Computed values

As measured, unstrained Ti2N (P42/mnm) has a = 4.945, c = 3.034 Å (diffraction) and a density of 4.913 g/cm³ (X-ray density). GGA-PBEsol predicts that epsilon-dititanium nitride (uniaxially strained by +1.6% along [110]) has a lattice parameter a of 4.935 Å, a c lattice constant of 2.994 Å, a theoretical density of 5.000 g/cc, a nearest-neighbor distance averaged over all atoms of 2.058 Å, a smallest first-neighbour distance of nitrogen of 2.050 Å and a maximum distance from N to its first-shell neighbors of 2.092 Å.